Crystal, Space group, Theory, Atomic volume [Å3/atom], experiment
IrF4, Fdd2, r2SCAN, 12.8, -
NbSeCl, P63mc, r2SCAN+rVV10, 21.0, -
Sr2GaOsO6, R-3m, r2SCAN+rVV10, 12.0, -
ZrH3(BH4), P63mc, r2SCAN+D4, 7.3, -
Fe3Br2Cl6, P1, r2SCAN, 25.4, -
MoCl5, P-1, r2SCAN+U+rVV10, 24.9, MoCl5 (C2/m): volume 25.90 Å³/atom (diffraction)
TiLaO3, R-3c, r2SCAN+U, 12.5, TiLaO3 (Pm-3m): volume 12.05 Å³/atom (diffraction)
Os3Mn, P63/mmc, r2SCAN, 13.9, -
AgMgGe, P4/nmm, PBE, 19.5, -
Ta3TiN2Cl, P-3m1, PBE, 14.8, -
Ag3F8, P21/c, r2SCAN, 13.6, volume 13.71 Å³/atom (diffraction)
FeKI4, I222, r2SCAN+rVV10, 42.8, -
Tl2Sr2CoO7, P-421m, r2SCAN, 16.9, -
SnCrKS4, P21/m, r2SCAN+rVV10, 24.2, -
AlBe2Mn2, I4/mmm, r2SCAN, 12.4, -
Cr2H5, C2/c, r2SCAN, 7.7, -
Mn2TaMoO6, R3, r2SCAN+U, 11.9, -
PbCs3Br5, C2/c, r2SCAN+rVV10, 41.5, -
Zr5Al3, I4/mcm, r2SCAN, 20.7, -
Mg2NCl, I-42d, r2SCAN, 17.6, -
Tl2S, P-3, r2SCAN+rVV10, 29.0, Tl2S (R3): volume 28.71 Å³/atom (diffraction)
MoLiO2, Fd-3m, r2SCAN+U+rVV10, 10.6, -
U3Si2, Pbam, PBE, 19.3, -
K2NiF4-type CrSr2O4, -, r2SCAN, 12.8, CrSr2O4 (Pna21): volume 14.80 Å³/atom (diffraction)
Lu2NiMnO6, P21/c, PBE+U, 10.9, -
ZnRu4Ca2Ge3, I4/mmm, r2SCAN, 17.9, -
vaterite LuBO3, C2/c, PBE0, 10.5, LuBO3 (R-3c): volume 11.31 Å³/atom (diffraction)
Pr8Si4O17N2, P1, r2SCAN, 14.6, -
NbNS4, P-1, r2SCAN+rVV10, 23.6, -
NbFeF6, P-1, r2SCAN+U, 14.3, volume 14.43 Å³/atom (diffraction)
AlMgF5, Immm, HSE06, 11.4, -
Mn3Ca7F20, P21/c, r2SCAN+U, 13.1, -